Simulation summary

We ran Boltzmann equation in the hybrid HSE06 on samarium silver oxide (SmAgO₂) in R3̄m, no. 166 and found that its share of the lattice thermal conductivity that is tunnelling between modes at 300 K by the Boltzmann equation in HSE06 is 0.60 %, its ratio of the best direction's lattice thermal conductivity to the worst's at 300 K by the Boltzmann equation in HSE06 is 1.43, its lattice thermal conductivity in its worst direction at 300 K by the Boltzmann equation in HSE06 is 13.81 W/(m K), its mean width of the phonons, as a share of their frequency, in HSE06 at 300 K is 1.4 % and its mean lattice thermal conductivity in HSE06 at 300 K is 15.81 W/(m K).
We ran Boltzmann equation in the hybrid HSE06 on barium tin sulfide (BaSnS₂) in P2₁/c, no. 14 and found that its share of the lattice thermal conductivity that is tunnelling between modes at 300 K by the Boltzmann equation in HSE06 is 8.51 %, its ratio of the best direction's lattice thermal conductivity to the worst's at 300 K by the Boltzmann equation in HSE06 is 2.50, its lattice thermal conductivity in its worst direction at 300 K by the Boltzmann equation in HSE06 is 0.72 W/(m K), its mean width of the phonons, as a share of their frequency, at 300 K by the Boltzmann equation in HSE06 is 2.70 %, its mean lattice thermal conductivity at 300 K by the Boltzmann equation in HSE06 is 1.24 W/(m K) and its mean lattice thermal conductivity in HSE06 at 300 K in grains of 20 nm is 0.720 W/(m K).
We ran Boltzmann equation in the hybrid HSE06 on SiO₂ (silicon(IV) oxide) in I4̄2d, no. 122 and found that its share of the lattice thermal conductivity that is tunnelling between modes at 300 K by the Boltzmann equation in HSE06 is 7.33 %, its ratio of the best direction's lattice thermal conductivity to the worst's at 300 K by the Boltzmann equation in HSE06 is 1.04, its lattice thermal conductivity in its worst direction at 300 K by the Boltzmann equation in HSE06 is 8.37 W/(m K), its mean width of the phonons, as a share of their frequency, in HSE06 at 300 K is 3.5 % and its mean lattice thermal conductivity at 300 K by the Boltzmann equation in HSE06 is 8.60 W/(m K). When SiO2 (amorphous, vitreous silica) is measured, the thermal conductivity is 1.38 W/(m K) (298 K).
We ran Boltzmann equation in the hybrid HSE06 on barium zirconium oxide (Ba₄ZrO₆) in R3̄c, no. 167 and found that its share of the lattice thermal conductivity that is tunnelling between modes at 300 K by the Boltzmann equation in HSE06 is 23.02 %, its ratio of the best direction's lattice thermal conductivity to the worst's at 300 K by the Boltzmann equation in HSE06 is 1.60, its lattice thermal conductivity in HSE06 at 300 K in the worst direction is 1.49 W/(m K), its mean width of the phonons, as a share of their frequency, at 300 K by the Boltzmann equation in HSE06 is 3.72 % and its mean lattice thermal conductivity at 300 K by the Boltzmann equation in HSE06 is 1.79 W/(m K).
When CrBaTeO₆ in C2, no. 5 is calculated with Boltzmann equation in the hybrid HSE06, the share of the lattice thermal conductivity that is tunnelling between modes at 300 K by the Boltzmann equation in HSE06 is 10.25 % and the mean width of the phonons, as a share of their frequency, at 300 K by the Boltzmann equation in HSE06 is 3.38 %.
When copper gallium tin sulfide (CuGaSnS₄) in I4̄, no. 82 is calculated with Boltzmann equation in the hybrid HSE06, the share of the lattice thermal conductivity that is tunnelling between modes at 300 K by the Boltzmann equation in HSE06 is 1.00 %, the ratio of the best direction's lattice thermal conductivity to the worst's at 300 K by the Boltzmann equation in HSE06 is 1.39, the lattice thermal conductivity in its worst direction at 300 K by the Boltzmann equation in HSE06 is 8.50 W/(m K), the mean width of the phonons, as a share of their frequency, at 300 K by the Boltzmann equation in HSE06 is 1.70 % and the mean lattice thermal conductivity in HSE06 at 300 K is 9.61 W/(m K).
When barium hafnium nitride (BaHfN₂) in P4/nmm, no. 129 is calculated with Boltzmann equation in the hybrid HSE06, the share of the lattice thermal conductivity that is tunnelling between modes at 300 K by the Boltzmann equation in HSE06 is 3.10 %, the ratio of the best direction's lattice thermal conductivity to the worst's at 300 K by the Boltzmann equation in HSE06 is 1.87, the lattice thermal conductivity in its worst direction at 300 K by the Boltzmann equation in HSE06 is 3.83 W/(m K), the mean width of the phonons, as a share of their frequency, at 300 K by the Boltzmann equation in HSE06 is 1.75 % and the mean lattice thermal conductivity in HSE06 at 300 K is 6 W/(m K).
When Cu2InAlSe2S2 in P1 is calculated with Boltzmann equation in the hybrid HSE06, the share of the lattice thermal conductivity that is tunnelling between modes at 300 K by the Boltzmann equation in HSE06 is 1.63 %, the ratio of the best direction's lattice thermal conductivity to the worst's at 300 K by the Boltzmann equation in HSE06 is 1.11, the lattice thermal conductivity in its worst direction at 300 K by the Boltzmann equation in HSE06 is 5.21 W/(m K), the mean width of the phonons, as a share of their frequency, at 300 K by the Boltzmann equation in HSE06 is 3.00 % and the mean lattice thermal conductivity in HSE06 at 300 K is 5.54 W/(m K).
We ran Boltzmann equation in the hybrid HSE06 on lanthanum stannate pyrochlore and found that its share of the lattice thermal conductivity that is tunnelling between modes at 300 K by the Boltzmann equation in HSE06 is 7.00 %, its ratio of the best direction's lattice thermal conductivity to the worst's at 300 K by the Boltzmann equation in HSE06 is 1.00, its lattice thermal conductivity in its worst direction at 300 K by the Boltzmann equation in HSE06 is 6.53 W/(m K), its mean width of the phonons, as a share of their frequency, at 300 K by the Boltzmann equation in HSE06 is 2.30 % and its mean lattice thermal conductivity in HSE06 at 300 K is 6.53 W/(m K).
When barium magnesium oxide (BaMgO₂) in P3₁21, no. 152 is calculated with Boltzmann equation in the hybrid HSE06, the share of the lattice thermal conductivity that is tunnelling between modes at 300 K by the Boltzmann equation in HSE06 is 10.64 %, the ratio of the best direction's lattice thermal conductivity to the worst's at 300 K by the Boltzmann equation in HSE06 is 1.03, the lattice thermal conductivity in HSE06 at 300 K in the worst direction is 3.91 W/(m K), the mean width of the phonons, as a share of their frequency, at 300 K by the Boltzmann equation in HSE06 is 2.55 % and the mean lattice thermal conductivity at 300 K by the Boltzmann equation in HSE06 is 3.95 W/(m K).
We ran Boltzmann equation in the hybrid HSE06 on calcium bismuth manganese oxide (Ca₂BiMnO₆) in Cmc2₁, no. 36 and found that its share of the lattice thermal conductivity that is tunnelling between modes at 300 K by the Boltzmann equation in HSE06 is 20.01 % and its mean width of the phonons, as a share of their frequency, at 300 K by the Boltzmann equation in HSE06 is 3.95 %.
When scandium indium nitride (ScInN₂) in Pmc2₁, no. 26 is calculated with Boltzmann equation in the hybrid HSE06, the share of the lattice thermal conductivity that is tunnelling between modes at 300 K by the Boltzmann equation in HSE06 is 0.21 %, the ratio of the best direction's lattice thermal conductivity to the worst's at 300 K by the Boltzmann equation in HSE06 is 1.51, the lattice thermal conductivity in its worst direction at 300 K by the Boltzmann equation in HSE06 is 39.36 W/(m K), the mean width of the phonons, as a share of their frequency, at 300 K by the Boltzmann equation in HSE06 is 0.45 % and the mean lattice thermal conductivity in HSE06 at 300 K is 47.8 W/(m K).
When HgSnB₂O₆ in R3̄, no. 148 is calculated with Boltzmann equation in the hybrid HSE06, the share of the lattice thermal conductivity that is tunnelling between modes at 300 K by the Boltzmann equation in HSE06 is 3.60 %, the ratio of the best direction's lattice thermal conductivity to the worst's at 300 K by the Boltzmann equation in HSE06 is 1.77, the lattice thermal conductivity in HSE06 at 300 K in the worst direction is 3.90 W/(m K), the mean width of the phonons, as a share of their frequency, at 300 K by the Boltzmann equation in HSE06 is 1.39 % and the mean lattice thermal conductivity at 300 K by the Boltzmann equation in HSE06 is 5.89 W/(m K).
We ran Boltzmann equation in the hybrid HSE06 on CrCuTeO₆ in P4₂nm, no. 102 and found that its share of the lattice thermal conductivity that is tunnelling between modes at 300 K by the Boltzmann equation in HSE06 is 1.09 % and its mean width of the phonons, as a share of their frequency, in HSE06 at 300 K is 0.7 %.
When copper aluminum sulfide (CuAl₅S₈) in P4̄2m, no. 111 is calculated with Boltzmann equation in the hybrid HSE06, the share of the lattice thermal conductivity that is tunnelling between modes at 300 K by the Boltzmann equation in HSE06 is 2.96 %, the ratio of the best direction's lattice thermal conductivity to the worst's at 300 K by the Boltzmann equation in HSE06 is 2.00, the lattice thermal conductivity in HSE06 at 300 K in the worst direction is 4.14 W/(m K), the mean width of the phonons, as a share of their frequency, at 300 K by the Boltzmann equation in HSE06 is 1.50 % and the mean lattice thermal conductivity at 300 K by the Boltzmann equation in HSE06 is 6.91 W/(m K).
When Ca₅Al₆O₁₄ (C5A3) in Cmc2₁, no. 36 is calculated with Boltzmann equation in the hybrid HSE06, the share of the lattice thermal conductivity that is tunnelling between modes at 300 K by the Boltzmann equation in HSE06 is 31.90 % and the mean width of the phonons, as a share of their frequency, in HSE06 at 300 K is 2.4 %.
When magnesium aluminum chromium oxide (MgAlCrO₄) in Imma, no. 74 is calculated with Boltzmann equation in the hybrid HSE06, the share of the lattice thermal conductivity that is tunnelling between modes at 300 K by the Boltzmann equation in HSE06 is 1.07 % and the mean width of the phonons, as a share of their frequency, at 300 K by the Boltzmann equation in HSE06 is 0.57 %.
When Lu4Hf3O12 in P-1 is calculated with Boltzmann equation in the hybrid HSE06, the share of the lattice thermal conductivity that is tunnelling between modes at 300 K by the Boltzmann equation in HSE06 is 21.59 %, the ratio of the best direction's lattice thermal conductivity to the worst's at 300 K by the Boltzmann equation in HSE06 is 1.40, the lattice thermal conductivity in its worst direction at 300 K by the Boltzmann equation in HSE06 is 2.55 W/(m K), the mean width of the phonons, as a share of their frequency, at 300 K by the Boltzmann equation in HSE06 is 2.84 % and the mean lattice thermal conductivity in HSE06 at 300 K is 3.02 W/(m K).
We ran Boltzmann equation in the hybrid HSE06 on CdLi₂GeO₄ in Pmn2₁, no. 31 and found that its share of the lattice thermal conductivity that is tunnelling between modes at 300 K by the Boltzmann equation in HSE06 is 4.49 %, its ratio of the best direction's lattice thermal conductivity to the worst's at 300 K by the Boltzmann equation in HSE06 is 2.29, its lattice thermal conductivity in its worst direction at 300 K by the Boltzmann equation in HSE06 is 3.89 W/(m K), its mean width of the phonons, as a share of their frequency, at 300 K by the Boltzmann equation in HSE06 is 1.93 % and its mean lattice thermal conductivity in HSE06 at 300 K is 6.3 W/(m K).
We ran Boltzmann equation in the hybrid HSE06 on sodium zinc oxide (Na₂ZnO₂) in P2₁/c, no. 14 and found that its share of the lattice thermal conductivity that is tunnelling between modes at 300 K by the Boltzmann equation in HSE06 is 21.44 %, its ratio of the best direction's lattice thermal conductivity to the worst's at 300 K by the Boltzmann equation in HSE06 is 1.24, its lattice thermal conductivity in its worst direction at 300 K by the Boltzmann equation in HSE06 is 2.64 W/(m K), its mean width of the phonons, as a share of their frequency, at 300 K by the Boltzmann equation in HSE06 is 4.22 % and its mean lattice thermal conductivity in HSE06 at 300 K is 2.89 W/(m K).
We ran Boltzmann equation in the hybrid HSE06 on SnCdCu₂Te₂S₂ in Fmm2, no. 42 and found that its share of the lattice thermal conductivity that is tunnelling between modes at 300 K by the Boltzmann equation in HSE06 is 2.67 %, its ratio of the best direction's lattice thermal conductivity to the worst's at 300 K by the Boltzmann equation in HSE06 is 1.32, its lattice thermal conductivity in HSE06 at 300 K in the worst direction is 2.80 W/(m K), its mean width of the phonons, as a share of their frequency, at 300 K by the Boltzmann equation in HSE06 is 3.48 % and its mean lattice thermal conductivity at 300 K by the Boltzmann equation in HSE06 is 3.29 W/(m K).
We ran Boltzmann equation in the hybrid HSE06 on silver magnesium indium selenide (AgMgInSe₃) in Cm, no. 8 and found that its share of the lattice thermal conductivity that is tunnelling between modes at 300 K by the Boltzmann equation in HSE06 is 3.55 %, its ratio of the lattice thermal conductivity in HSE06 at 300 K in the best direction to that in the worst is 1.28, its lattice thermal conductivity in HSE06 at 300 K in the worst direction is 1.75 W/(m K), its mean width of the phonons, as a share of their frequency, in HSE06 at 300 K is 3.4 % and its mean lattice thermal conductivity at 300 K by the Boltzmann equation in HSE06 is 1.96 W/(m K).
We ran Boltzmann equation in the hybrid HSE06 on FeSi-type ruthenium monosilicide in P2₁3, no. 198 and found that its share of the lattice thermal conductivity that is tunnelling between modes at 300 K by the Boltzmann equation in HSE06 is 0.49 %, its ratio of the best direction's lattice thermal conductivity to the worst's at 300 K by the Boltzmann equation in HSE06 is 1.00, its lattice thermal conductivity in its worst direction at 300 K by the Boltzmann equation in HSE06 is 19.62 W/(m K), its mean width of the phonons, as a share of their frequency, at 300 K by the Boltzmann equation in HSE06 is 0.54 % and its mean lattice thermal conductivity in HSE06 at 300 K is 19.62 W/(m K).
We ran Boltzmann equation in the hybrid HSE06 on strontium copper oxide (SrCu₂O₂) in I4₁/amd, no. 141 and found that its share of the lattice thermal conductivity that is tunnelling between modes at 300 K by the Boltzmann equation in HSE06 is 15.48 %, its ratio of the best direction's lattice thermal conductivity to the worst's at 300 K by the Boltzmann equation in HSE06 is 1.11, its lattice thermal conductivity in HSE06 at 300 K in the worst direction is 2.20 W/(m K), its mean width of the phonons, as a share of their frequency, at 300 K by the Boltzmann equation in HSE06 is 7.50 % and its mean lattice thermal conductivity at 300 K by the Boltzmann equation in HSE06 is 2.28 W/(m K).
We ran Boltzmann equation in the hybrid HSE06 on calcium gold oxide (CaAu₂O₄) in I4₁/amd, no. 141 and found that its share of the lattice thermal conductivity that is tunnelling between modes at 300 K by the Boltzmann equation in HSE06 is 4.47 %, its ratio of the best direction's lattice thermal conductivity to the worst's at 300 K by the Boltzmann equation in HSE06 is 13.15, its lattice thermal conductivity in its worst direction at 300 K by the Boltzmann equation in HSE06 is 1.11 W/(m K), its mean width of the phonons, as a share of their frequency, in HSE06 at 300 K is 1.6 % and its mean lattice thermal conductivity in HSE06 at 300 K is 10.07 W/(m K).
When MnSb₂O₆ (manganese(II) antimonate) in P321, no. 150 is calculated with Boltzmann equation in the hybrid HSE06, the share of the lattice thermal conductivity that is tunnelling between modes at 300 K by the Boltzmann equation in HSE06 is 4.57 % and the mean width of the phonons, as a share of their frequency, in HSE06 at 300 K is 1.0 %.
We ran Boltzmann equation in the hybrid HSE06 on calcium cerium vanadium oxide (CaCeV₂O₈) in I4̄m2, no. 119 and found that its share of the lattice thermal conductivity that is tunnelling between modes at 300 K by the Boltzmann equation in HSE06 is 7.97 %, its ratio of the best direction's lattice thermal conductivity to the worst's at 300 K by the Boltzmann equation in HSE06 is 1.46, its lattice thermal conductivity in its worst direction at 300 K by the Boltzmann equation in HSE06 is 4.34 W/(m K), its mean width of the phonons, as a share of their frequency, at 300 K by the Boltzmann equation in HSE06 is 2.41 % and its mean lattice thermal conductivity in HSE06 at 300 K is 5 W/(m K).
We ran Boltzmann equation in the hybrid HSE06 on Ag2HgGeTe4 in I-4 and found that its share of the lattice thermal conductivity that is tunnelling between modes at 300 K by the Boltzmann equation in HSE06 is 10.00 %, its ratio of the best direction's lattice thermal conductivity to the worst's at 300 K by the Boltzmann equation in HSE06 is 1.04, its lattice thermal conductivity in its worst direction at 300 K by the Boltzmann equation in HSE06 is 0.77 W/(m K), its mean width of the phonons, as a share of their frequency, at 300 K by the Boltzmann equation in HSE06 is 5.80 % and its mean lattice thermal conductivity in HSE06 at 300 K is 0.80 W/(m K).
We ran Boltzmann equation in the hybrid HSE06 on Al4SiO8 in C2/m and found that its share of the lattice thermal conductivity that is tunnelling between modes at 300 K by the Boltzmann equation in HSE06 is 1.94 %, its ratio of the best direction's lattice thermal conductivity to the worst's at 300 K by the Boltzmann equation in HSE06 is 2.48, its lattice thermal conductivity in its worst direction at 300 K by the Boltzmann equation in HSE06 is 17.24 W/(m K), its mean width of the phonons, as a share of their frequency, in HSE06 at 300 K is 1.0 % and its mean lattice thermal conductivity at 300 K by the Boltzmann equation in HSE06 is 28.22 W/(m K).
When Ca2Mn3O8 in C2/m is calculated with Boltzmann equation in the hybrid HSE06, the share of the lattice thermal conductivity that is tunnelling between modes at 300 K by the Boltzmann equation in HSE06 is 1.81 % and the mean width of the phonons, as a share of their frequency, in HSE06 at 300 K is 0.8 %.
We ran Boltzmann equation in the hybrid HSE06 on orthorhombic calcium titanium trioxide and found that its share of the lattice thermal conductivity that is tunnelling between modes at 300 K by the Boltzmann equation in HSE06 is 46.00 %, its ratio of the best direction's lattice thermal conductivity to the worst's at 300 K by the Boltzmann equation in HSE06 is 1.11, its lattice thermal conductivity in its worst direction at 300 K by the Boltzmann equation in HSE06 is 2.89 W/(m K), its mean width of the phonons, as a share of their frequency, at 300 K by the Boltzmann equation in HSE06 is 7.20 % and its mean lattice thermal conductivity in HSE06 at 300 K is 3.02 W/(m K). In the lab, it shows a thermal conductivity of 4 W/(m K) (295 K).
When pseudobrookite-type cobalt dititanate is calculated with Boltzmann equation in the hybrid HSE06, the share of the lattice thermal conductivity that is tunnelling between modes at 300 K by the Boltzmann equation in HSE06 is 8.66 % and the mean width of the phonons, as a share of their frequency, in HSE06 at 300 K is 3.3 %.